Simulation summary

Compound  Symmetry  Case  Functional  Remark  Result  measured
LiInAlSbO6  Pna21  -  r2SCAN+rVV10  -  formation energy per atom -2.2 eV atom⁻¹  -
Ba₂Cd₂HNd₂  I4̄, tetragonal  -  r2SCAN+rVV10  -  atomic volume 32 A^3/atom  -
TaW  Cmmm  (110) surface  r2SCAN  -  workfunction 4.4 eV  -
ordered K₁.₅Na₀.₅SnO₃  C2/m, monoclinic  -  r2SCAN  -  density ρ 4.64 g/cc; energy above the convex hull of competing phases -26 meV/atom; cohesive energy per atom 4.11 eV atom⁻¹  -
BHgSc  R3̄m, rhombohedral  -  r2SCAN  the magnetic order is undecided  maximum magnetic moment on an individual atom 0.05 μB; spontaneous magnetization 0.03 T; abs(P(EF)) 1 %; energy by which FM order is favored over the best competing order 0.0 meV per magnetic atom  -
B₃LiN  P2₁/c, monoclinic  -  r2SCAN  -  net spin moment 0.0 μ_B/atom  -
Mg₁₁O₂₁V₁₀  P3̄m1, trigonal  -  r2SCAN  -  net spin moment 0.0 μ_B/atom  -
hexagonal Ge₂Sb₂Te₅  P3̄m1, trigonal  -  r2SCAN+rVV10  -  formation energy per atom -0.1 eV atom⁻¹  formation enthalpy -96.16 kJ/mol (layered tetradymite-like, 298 K, silver-saturated, extrapolated from 455-505 K, EMF of galvanic cells)
CCuSr  P3̄m1, trigonal  -  r2SCAN  -  density ρ 4.10 g/cc; energy above the convex hull of competing phases 28 meV/atom; cohesive energy per atom 4.53 eV atom⁻¹; density of states at the Fermi energy 0.42 per eV per atom  -
Cd₄O₁₄SbTa₃  R3̄m, rhombohedral  (213̄1)-oriented surface  r2SCAN  may be polar  E_surf 1.5 J m⁻²  -
Mg₁₆STe₃₁Zn₁₆  Cmm2, orthorhombic  (100)-oriented surface  r2SCAN  -  E_surf 0.3 J m⁻²  -
AcCaGe₃  Cmcm, orthorhombic  -  r2SCAN  -  formation energy per atom -0.7 eV atom⁻¹  -
SiTh  I4₁/amd, tetragonal  -  revTPSS  -  density ρ 9.06 g/cc; density of states at the Fermi energy 0.64 per eV per atom  SiTh (Pnma): density 9.03 g/cm³
B₂CaO₆Zr  R3̄, rhombohedral  -  r2SCAN  -  net spin moment 0.0 μ_B/atom  -
Ni₉Pt₂₈  R3̄, rhombohedral  -  r2SCAN  the magnetic order is undecided  maximum magnetic moment on an individual atom 0.94 μB; spontaneous magnetization 0.27 T; abs(P(EF)) 21 %; energy by which FM order is favored over the best competing order 1 meV per magnetic atom  -
Bi₁₂O₂₀Zn  I23, cubic  -  r2SCAN  -  density ρ 9.36 g/cc; energy above the convex hull of competing phases 58 meV/atom; cohesive energy per atom 3.81 eV atom⁻¹; density of states at the Fermi energy 0.52 per eV per atom  -
Ru₂SbTaTeZr  P4̄m2, tetragonal  (113)-oriented surface  r2SCAN  -  E_surf 1.8 J m⁻²  -
Ag₁₅InS₁₆Se₈Sn₇Tc  P1, triclinic  -  r2SCAN+rVV10  -  density ρ 5.30 g/cc; energy above the convex hull of competing phases 105 meV/atom; cohesive energy per atom 3.43 eV atom⁻¹  -
Ti8Ga2C4Bi3  R3m  (0001) surface, slab: large  r2SCAN  -  chlorine adsorption energy calculated with the r²SCAN functional -1.22 eV; OH adsorption energy (r2SCAN) -2.10 eV; r²SCAN adsorption energy difference ΔE_Cl − ΔE_OH 0.88 eV  -
CaHf₄N₆  Cmcm, orthorhombic  -  PBEsol  -  density ρ 10.18 g/cc; energy above the convex hull of competing phases -8 meV/atom  -
P₂Se₆Sn₂  R3̄, rhombohedral  -  r2SCAN+rVV10  -  formation energy per atom -0.3 eV atom⁻¹  -
O₇RaSrTa₂  Immm, orthorhombic  -  HSE06  -  atomic volume 15 A^3/atom  -
B₄CMoTi₂  R3m, rhombohedral  non-spin-polarized  r2SCAN  -  density ρ 5.73 g/cc; cohesive energy per atom 6.76 eV atom⁻¹; density of states at the Fermi energy 0.201 per eV per atom  -
Cd₆Hg₃Li₂Se₈SnTe₄  P4̄, tetragonal  -  r2SCAN+rVV10  -  density ρ 5.96 g/cc; energy above the convex hull of competing phases 43 meV/atom; cohesive energy per atom 2.59 eV atom⁻¹  -
Co₇Ge₂  Cmcm, orthorhombic  -  r2SCAN  -  compression modulus 189 GPa  -
AuFe₅Pt₄  P4/mmm, tetragonal  -  r2SCAN  the magnetic order is undecided  maximum magnetic moment on an individual atom 3.30 μB; spontaneous magnetization 1.44 T; abs(P(EF)) 59 %; energy by which FM order is favored over the best competing order 3 meV per magnetic atom  -
CdO₆Sr₂Te  P2₁/c, monoclinic  -  HSE06  -  calculated bandgap energy 3.5 eV  band gap 3.8 eV (powder, diffuse reflectance)
AsCo₃GaSiTa₃  C222₁, orthorhombic  -  r2SCAN  -  density ρ 11.01 g/cc; energy above the convex hull of competing phases 23 meV/atom; cohesive energy per atom 5.89 eV atom⁻¹  -
Ti2GeO6  C2/m  -  r2SCAN+U  -  compression modulus 200 GPa  -
CsZrTe2  R-3m  -  r2SCAN+rVV10  -  modulus of elasticity in shear 20 GPa; E 51 GPa  -
Ba₃HfO₉Ti₂  P3̄m1, trigonal  -  HSE06  -  calculated bandgap energy 3.7 eV  -
O₃Sc₂  R3̄c, rhombohedral  ion: Li, by: interstitial, directions: 1  a learned potential (on structures that it relaxed and DFT didn't)  -  MLIP migration barrier of interstitial Li along the lowest-energy path 1.40 eV  -